AuKS(100) (Cmcm, orthorhombic), thickness t = 6.3 Å | HSE06@PBE | calculated band gap E_g: 3.07 eV
ordered GaP0.25As0.75 (R3m, rhombohedral) | PBEsol | calculated largest gap near E_F: 0.677 eV | calculated highest occupied to lowest unoccupied eigenvalue gap: 0.677 eV; vs expt.: GaP0.25As0.75 (alloy, F-43m): band gap 1.72 eV (film, photoluminescence)
α-Bi(11-20), thickness t = 4.6 Å | LDA | average DOS within approximately ±0.2 eV of the Fermi level: 0.304 states/eV per atom
ordered Si1.5Ge0.5C(100) (I-4m2, tetragonal), thickness t = 6.5 Å | PBE | work function φ: 4.63 eV
HfZr3CN3 (R3m), neutral N interstitial, 32-atom cell | PBEsol | average DOS within approximately ±0.4 eV of the Fermi level: 0.264 states/eV per atom
Cl4Nb (C2/m, monoclinic), chlorine-site tellurium (site 1 of 3), 1/24 substitution | HSE06@PBE | calculated highest occupied to lowest unoccupied eigenvalue gap: 1.039 eV | net magnetic moment of the simulation cell (spin only): 1 μB | largest single-site spin moment (m_max): 0.336 μB
Cd2MgO4Zn (Amm2, orthorhombic), neutral magnesium vacancy defect, 32-atom supercell, referenced to the pure elements | PBEsol | formation enthalpy: 8.39 eV
ordered Ga0.5Al0.5P(11-20) (R3m, rhombohedral), thickness t = 7.7 Å | PBEsol | surface energy σ: 0.93 J/m^2
LiSn (P2/m), (110) surface, 10.8 Å film | PBE | calculated band gap E_g: 0.00 eV; vs expt.: bulk LiSn (P2/m): band gap 0 eV (metallic, no gap)
o-HfO2 (Pca21, orthorhombic), oxygen-site phosphorus (3-fold site), 1/16 substitution | optB88-vdW | net magnetic moment of the simulation cell (spin only): 1 μB | largest single-site spin moment (m_max): 0.527 μB
Si2Ge3C3 (R3m) | GFN1-xTB (tight binding) | calculated band gap E_g: 0.68 eV
AlGaLi2Te4 (I-4, tetragonal), neutral lithium antisite on the gallium site, supercell of 32 atoms | PBE (remark: doubtful: the moment doesn't fit the electron count, so bands are partly filled on this k-mesh) | net magnetic moment of the simulation cell (spin only): 1.259 μB | largest single-site spin moment (m_max): 0.084 μB
L12 Pt3Zn (Pm-3m) | PW91 | average DOS within approximately ±0.2 eV of the Fermi level: 0.901 states/eV per atom
Mg2O3Zn(10-10) (P-3m1, trigonal), thickness t = 7.8 Å | PBE (remark: doubtful: it includes the strain energy of another functional's geometry) | surface energy σ: 2.84 J/m^2
zinc blende SZn(110) (F-43m, cubic), thickness t = 9.5 Å | MACE-MPA-0 (machine-learned potential) | surface energy σ: 0.45 J/m^2
ZrTiSi2 (Pmn21), (010) surface, 13.5 Å film | PBEsol | work function φ: 2.65 eV
GaIn3SSe3 (P3m1, trigonal), neutral gallium antisite on the selenium site (site 1 of 3), supercell of 32 atoms | PBE+D3(BJ) (remark: doubtful: the moment doesn't fit the electron count, so bands are partly filled on this k-mesh) | net magnetic moment of the simulation cell (spin only): 0.556 μB | largest single-site spin moment (m_max): 0.082 μB
Al2InN3 (Cm, monoclinic) | PBEsol | mean In–neighbor distance (4 nearest neighbors): 2.133 Å
Al2Ga2InSb5 (R3m, rhombohedral), antimony-site germanium (next to 1 Al and 3 Ga), 1/20 substitution | optB88-vdW (remark: doubtful: it includes the strain energy of another functional's geometry) | energy of substitution: 0.60 eV
hcp Ag (P63/mmc), (0001) surface, 9.5 Å film | PBEsol | average DOS within approximately ±0.2 eV of the Fermi level: 0.303 states/eV per atom
Ga3O6Sc (R3, rhombohedral) | SevenNet-0 (machine-learned potential) | C44: 63.97 GPa | maximum zone-centre phonon frequency ω_max of the modelled cell: 639.5 cm-1 | Poisson's ratio (Voigt–Reuss–Hill average): 0.331 | longitudinal wave velocity of the polycrystalline aggregate: 7.210 km/s | transverse elastic wave velocity in the polycrystal: 3.622 km/s | Debye temperature derived from elastic moduli: 551.9 K
Ni2Sc2SnTe(11-20) (R3m, rhombohedral), thickness t = 6.4 Å | PBEsol | work function φ: 3.94 eV
GeO4Ti(010) (Cmmm, orthorhombic), thickness t = 9.6 Å | HSE06 | electron affinity χ: 6.22 eV
Li2Mg2O5Sr2 (P-3m1, trigonal), neutral strontium vacancy defect, supercell of 33 atoms | r2SCAN | calculated largest gap near E_F: 4.254 eV | calculated highest occupied to lowest unoccupied eigenvalue gap: 0.000 eV